First-principles data

rVV10 predicts that Sn<sub>3</sub>Hf<sub>2</sub>S<sub>4</sub>Se<sub>6</sub> (P3m1, no. 156) has a computed maximum bandgap in the neighbourhood of the Fermi energy of 0.402 eV and a computed highest occupied to lowest unoccupied eigenvalue gap of 0.402 eV.

In the lab, undoped SiO2 (quartz, P3121) shows a band gap of 9.0 eV (approximate). HISS gives palladium at the silicon position (PdSi) in α-cristobalite SiO<sub>2</sub> (P4<sub>1</sub>2<sub>1</sub>2, no. 92) (1 out of 8) (remark: doubtful) a computed maximum bandgap in the neighbourhood of the Fermi energy of 2.550 eV.

HSEsol gives SnSi2Ge3 (Pmm2) a computed maximum bandgap in the neighbourhood of the Fermi energy of 0.427 eV and a computed highest occupied to lowest unoccupied eigenvalue gap of 0.427 eV.

DFT-r2SCAN gives silicon at the phosphorus position (SiP) (site 6 of 6) in Ga<sub>4</sub>NP<sub>3</sub> (Cm, no. 8) (1 out of 12) a computed maximum bandgap in the neighbourhood of the Fermi energy of 0.343 eV and a computed highest occupied to lowest unoccupied eigenvalue gap of 0.000 eV.

WC predicts that HfSc<sub>2</sub>SiO<sub>7</sub> (Cm, no. 8) has a computed maximum bandgap in the neighbourhood of the Fermi energy of 4.521 eV and a computed highest occupied to lowest unoccupied eigenvalue gap of 4.521 eV.

In experiments on undoped YInO3 (P63cm), the band gap is 3.8 eV (powder, diffuse reflectance edge). WC gives C substituting for O (site 3 of 4) in YInO3 (P63cm) (1 in 18) a computed maximum bandgap in the neighbourhood of the Fermi energy of 0.790 eV and a computed highest occupied to lowest unoccupied eigenvalue gap of 0.790 eV.

HSE06+D3(BJ) predicts that antimony at the sulfur position (SbS) (site 1 of 4) in AuAsS<sub>4</sub> (P-1, no. 2) (1 out of 24) has a computed maximum bandgap in the neighbourhood of the Fermi energy of 1.164 eV and a computed highest occupied to lowest unoccupied eigenvalue gap of 0.000 eV.

DFT-HSE06 predicts that neutral interstitial mercury (Hg<sub>i</sub>) in Zn<sub>5</sub>Hg<sub>2</sub>Se<sub>2</sub>Te<sub>5</sub> (P1, no. 1) (periodic cell with 28 atoms) has a computed maximum bandgap in the neighbourhood of the Fermi energy of 0.929 eV and a computed highest occupied to lowest unoccupied eigenvalue gap of 0.929 eV.

DFT-HSE06 predicts that a neutral phosphorus-on-manganese antisite (PMn) in MnBaP<sub>2</sub>O<sub>7</sub> (P-1, no. 2) (periodic cell with 44 atoms) has a computed maximum bandgap in the neighbourhood of the Fermi energy of 2.988 eV, a computed highest occupied to lowest unoccupied eigenvalue gap of 2.988 eV, a total magnetization of the cell of 16 μ_B and a maximum site-projected spin moment of 4.419 μ_B.

DFT (LDA) predicts that GaB<sub>2</sub>P<sub>3</sub> (Cm, no. 8) has a computed maximum bandgap in the neighbourhood of the Fermi energy of 0.260 eV and a computed highest occupied to lowest unoccupied eigenvalue gap of 0.260 eV.

DD-RSH-CAM gives tellurium at the aluminum position (TeAl) in rhombohedral perovskite AlBiO<sub>3</sub> (1 out of 8) a computed maximum bandgap in the neighbourhood of the Fermi energy of 1.757 eV, a computed highest occupied to lowest unoccupied eigenvalue gap of 1.757 eV, a total magnetization of the cell of 1 μ_B and a maximum site-projected spin moment of 0.177 μ_B.

MGGAC gives tellurium at the antimony position (TeSb) (site 6 of 6) in indium aluminum antimonide InAl<sub>5</sub>Sb<sub>6</sub> (Cm, no. 8) (1 out of 18) a computed maximum bandgap in the neighbourhood of the Fermi energy of 1.676 eV and a computed highest occupied to lowest unoccupied eigenvalue gap of 0.000 eV.

DFT-r2SCAN gives ScAg2CoF7 (Imma) (remark: not the ground state; doubtful: the run may have ended in a false, metastable or unconverged electronic or spin state) a computed maximum bandgap in the neighbourhood of the Fermi energy of 0.762 eV and a computed highest occupied to lowest unoccupied eigenvalue gap of 0.000 eV.

In the lab, undoped CdTe (F-43m) shows a band gap of 1.45 eV (298 K). r2SCAN0 gives calcium at the cadmium position (CaCd) in cinnabar CdTe (1 out of 12) a computed maximum bandgap in the neighbourhood of the Fermi energy of 2.039 eV and a computed highest occupied to lowest unoccupied eigenvalue gap of 2.039 eV.

DFT-HSE06 gives lutetium at the lanthanum position (LuLa) in lanthanum yttrium aluminum oxide LaY<sub>2</sub>AlO<sub>6</sub> (Pmn2<sub>1</sub>, no. 31) (1 out of 4) a computed maximum bandgap in the neighbourhood of the Fermi energy of 5.035 eV and a computed highest occupied to lowest unoccupied eigenvalue gap of 5.035 eV.

DFT-HSE06 predicts that Ge substituting for B in BaB2VO6 (R-3) (1 in 8) (remark: doubtful) has a computed maximum bandgap in the neighbourhood of the Fermi energy of 1.436 eV.

When SnCs2Br4I2 (alloy, Fm-3m) is measured, the optical gap is 1.63 eV (film, UV-vis-NIR absorption edge). DFT-HSE06 predicts that a neutral missing bromine atom (VBr) in SnCs<sub>2</sub>Br<sub>4</sub>I<sub>2</sub> (I4/mmm, no. 139) (periodic cell with 36 atoms) has a computed maximum bandgap in the neighbourhood of the Fermi energy of 1.612 eV and a computed highest occupied to lowest unoccupied eigenvalue gap of 0.000 eV.

In experiments on undoped GaAgSe2 (I-42d), the band gap is 1.83 eV. DFT-HSE06 gives mercury at the silver position (HgAg) in chalcopyrite GaAgSe<sub>2</sub> (25% Hg substitution) a computed maximum bandgap in the neighbourhood of the Fermi energy of 0.738 eV and a computed highest occupied to lowest unoccupied eigenvalue gap of 0.000 eV.

DFT-HSE06 predicts that a neutral H interstitial in Ca6S5 (C2/m) (33-atom cell) has a computed maximum bandgap in the neighbourhood of the Fermi energy of 2.556 eV and a computed highest occupied to lowest unoccupied eigenvalue gap of 0.000 eV.

N12-SX predicts that ordered Cd<sub>0.5</sub>Hg<sub>0.5</sub>Se<sub>0.5</sub>Te<sub>0.5</sub> (R3m, no. 160) has a computed maximum bandgap in the neighbourhood of the Fermi energy of 0.261 eV and a computed highest occupied to lowest unoccupied eigenvalue gap of 0.261 eV.

Experiment gives MgSiP2 (I-42d) a band gap of 2.34 eV (chalcopyrite, UV-vis-NIR transmittance). r2SCANh gives chalcopyrite MgSiP<sub>2</sub> a computed maximum bandgap in the neighbourhood of the Fermi energy of 2.096 eV and a computed highest occupied to lowest unoccupied eigenvalue gap of 2.096 eV.

r2SCAN+rVV10 predicts that a neutral hydrogen interstitial defect (H<sub>i</sub>) in potassium cadmium lead oxide K<sub>2</sub>CdPbO<sub>4</sub> (P2/m, no. 10) (periodic cell with 32 atoms) has a computed maximum bandgap in the neighbourhood of the Fermi energy of 1.048 eV and a computed highest occupied to lowest unoccupied eigenvalue gap of 0.000 eV.

HSEsol predicts that a neutral B vacancy in a sheet of BSe (36-atom cell) has a computed maximum bandgap in the neighbourhood of the Fermi energy of 2.280 eV and a computed highest occupied to lowest unoccupied eigenvalue gap of 0.000 eV.

DFT-HSE06 predicts that selenium at the oxygen position (SeO) in rhombohedral NbKO<sub>3</sub> (R3m, no. 160) (1 out of 21) has a computed maximum bandgap in the neighbourhood of the Fermi energy of 2.569 eV and a computed highest occupied to lowest unoccupied eigenvalue gap of 2.569 eV.